HSE06 predicts that Zr2SnN (R-3m) has an energy of formation of -1.14 eV/atom.
rVV10 gives the hafnium selenide Hf3Se2 (I4/mmm, no. 139) an energy of formation of -0.87 eV/atom.
r²SCAN+D3(BJ) predicts that Ga3K3S2SeTe3 (P1, no. 1) has an energy of formation of -0.95 eV/atom.
r²SCAN predicts that SrCaLa2Pt (P4/mmm) has an energy of formation of -0.48 eV/atom.
PBEsol predicts that CaINSr (R-3m, no. 166) has an energy of formation of -1.28 eV/atom.
r²SCAN+D3(BJ)-ATM predicts that wurtzite-stannite Cu2CdGeS4 (Pmn21) has an energy of formation of -0.58 eV/atom.
PBEsol gives intermetallic CoNi3Cu8 (P-3m1, no. 164) an energy of formation of 0.04 eV/atom.
PBEsol gives Cs3O2S2V (Imm2, no. 44) an energy of formation of -1.71 eV/atom.
PBEsol+SOC gives the gold copper silicide Au2CuSi (P4/mmm, no. 123) (remark: doubtful: it includes the strain energy of another functional's geometry) an energy of formation of 0.03 eV/atom.
BEEF-vdW predicts that intermetallic Cd3Pt4Cu (I4/mmm, no. 139) has an energy of formation of -0.26 eV/atom.
PBEsol gives IrAg5 (Cmmm) an energy of formation of 0.27 eV/atom.
MACE-MPA-0 (machine-learned potential) predicts that As4Ga7P2Sb (R3m, no. 160) has an energy of formation of -0.32 eV/atom.
LAK predicts that Na2Ga2Se3Te (C2) (remark: doubtful: it includes the strain energy of another functional's geometry) has an energy of formation of -0.94 eV/atom.
r²SCAN+D3(BJ) gives As2Ga2InP (Imm2, no. 44) (remark: doubtful: it includes the strain energy of another functional's geometry) an energy of formation of -0.41 eV/atom.
PBEsol gives In2SiS (R-3m) an energy of formation of -0.06 eV/atom.
SevenNet-l3i5 (machine-learned potential) predicts that intermetallic Pt8AgAu (P2/m, no. 10) has an energy of formation of 0.00 eV/atom.
PBEsol predicts that the rhodium nickel silicide RhNiSi4 (R-3m, no. 166) has an energy of formation of -0.52 eV/atom.
r²SCAN+D3(BJ)-ATM gives the zirconium platinum selenide ZrPt2Se6 (P-3m1, no. 164) an energy of formation of -0.83 eV/atom.
r²SCAN+rVV10 predicts that PtAl4Ge (P4/mmm) has an energy of formation of -0.50 eV/atom.
rSCAN predicts that the cesium lead zinc sulfide Cs2PbZn2S4 (C2/m, no. 12) (remark: doubtful: it includes the strain energy of another functional's geometry) has an energy of formation of -1.05 eV/atom.
SCAN+rVV10 predicts that the vanadium tungsten nitride VWN2 (Pmm2, no. 25) has an energy of formation of -0.86 eV/atom.
MS1 predicts that the calcium scandium nickel arsenide CaScNi2As2 (P-3m1, no. 164) (remark: doubtful: it includes the strain energy of another functional's geometry) has an energy of formation of -0.90 eV/atom.
PBEsol predicts that the lithium nickel oxide LiNiO2 (P21/c, no. 14) has an energy of formation of -1.34 eV/atom. When LiNiO2 (R-3m) is measured, the formation enthalpy is -593.2 kJ/mol (powder, 298 K, high-temperature oxide melt drop solution calorimetry).
r²SCAN predicts that the cesium potassium sodium arsenide CsKNaAs (P-3m1, no. 164) has an energy of formation of -0.49 eV/atom.